PBE+D4 run on S (space group P3121), +2.4% biaxial strain in the (11-20) plane, other dimensions held finished: strain energy = 7.122 meV atom⁻¹, mean in-plane stress (negative in compression) = 1.993 GPa
PBE+D3(BJ) run on Mo₂V₂S₅Se₃ (space group P3m1, no. 156), -1.6% uniaxial strain along [1-100] finished: near-Fermi-level density of states (DOS, window half-width ≈ 0.4 eV) = 0.282 states/eV per atom, spin polarization ratio near the Fermi energy = -16.18 %, largest atomic spin magnetic moment = 0.752 μ_B, strain energy = 2.665 meV atom⁻¹, stress along the uniaxial loading direction (positive for tension) = -2.925 GPa
rSCAN run on Sn5C3 (space group Cm) finished: near-Fermi-level density of states (DOS, window half-width ≈ 0.2 eV) = 0.227 states/eV per atom
PBE run on anatase titanium dioxide, -1.5% uniaxial strain along [001] finished: lattice constant a = 3.820 Å, c-axis lattice parameter = 9.566 Å, mass density = 3.801 g cm⁻³, mean distance to the closest neighbouring atom = 1.951 Å, shortest Ti–neighbor distance in the first coordination shell = 1.951 Å, largest Ti–ligand distance in the first coordination shell = 1.993 Å; vs observed: unstrained TiO2 (anatase, I41/amd): a = 3.784, c = 9.507 Å, density = 3877 kg/m³ (calculated from lattice parameters)
LDA run on SiGe (space group Pmm2), +3% biaxial strain in the (001) plane, other dimensions held finished: strain energy = 21.82 meV atom⁻¹, mean in-plane stress (negative in compression) = 5.239 GPa
PBEsol run on Cu3Au-type Pt₃Zn, on the lattice of Pt3Ag finished: mean distance to the closest neighbouring atom = 2.784 Å, average of the 12 shortest interatomic distances from the Zn site = 2.784 Å
PBEsol run on TiVSi₄ (space group F222, no. 22), at 3 GPa finished: cell volume per atom = 12.9 Å³/atom
HSE06@PBE run on SnCdO₂ (space group P4mm, no. 99), on the lattice of SnZnO2 finished: calculated E_g = 0.98 eV
r2SCAN run on SrPbPBr (space group Pmm2, no. 25), on the lattice of BaPbPBr (remark: without LO-TO splitting) finished: highest optical phonon frequency at Γ = 268 cm-1
AM05 run on cubic barium zirconate, +2% biaxial strain in the (110) plane finished: cell volume per atom = 15.2 Å³/atom; vs observed: unstrained BaZrO3 (Pm-3m): volume = 14.73 Å³/atom (diffraction)
PBE+U run on K₂FeSe₂O₆ (space group R-3m, no. 166) finished: formation enthalpy = -1.67 eV per atom
PBE+D3(BJ) run on β-gallium(II) sulfide (space group P6₃/mmc, no. 194) finished: formation enthalpy = -0.73 eV per atom; vs observed: formation enthalpy = -46.4 kcal/mol (298 K, combustion calorimetry)
HSE06@PBE run on tungsten dioxide, freestanding sheet finished: calculated E_g = 2.25 eV
CHGNet 0.3.0 (machine-learned potential) run on 2H-copper scandium oxide finished: cell volume per atom = 13.0 Å³/atom; vs observed: volume = 12.78 Å³/atom (11 K, diffraction)
PBE run on In₂GaAlSb₄ (space group P3m1, no. 156) finished: lattice constant a = 4.531 Å, c-axis lattice parameter = 14.96 Å, mass density = 5.078 g cm⁻³, mean distance to the closest neighbouring atom = 2.757 Å, shortest Al–neighbor distance in the first coordination shell = 2.706 Å, largest Al–ligand distance in the first coordination shell = 2.748 Å
SCAN run on YAl₃Sb₄ (space group Pmm2, no. 25) (remark: doubtful: it includes the strain energy of another functional's geometry) finished: formation enthalpy = -0.10 eV per atom